At the DD-r²SCANH with spin-orbit coupling level, LiInO2 [R-3m] shows a calculated band gap of 5.28 eV. Experimentally, LiInO2 (I41/amd) has an optical gap of 4.0 eV (from a Tauc plot, at an unstated temperature, by diffuse reflectance, on a powder).
At the the study of adsorption in BEEF-vdW (on RPBE's structures) level, a (111)-oriented NbSi surface [Cmcm] shows a spread of the adsorption energy of H over BEEF-vdW's ensemble of 0.07 eV.
According to r²SCAN+rVV10, N$_{6}$W$_{5}$ [P6$_{3}$/mcm] has a density of 14.50 g/cm³, an energy above competing phases of -3 meV/atom, a cohesive energy of 7.01 eV/atom and a states at Fermi level of 0.07 per eV per atom.
According to HSE06 hybrid DFT, chalcopyrite BeSiAs2 [I-42d] has a calculated band gap of 1.64 eV.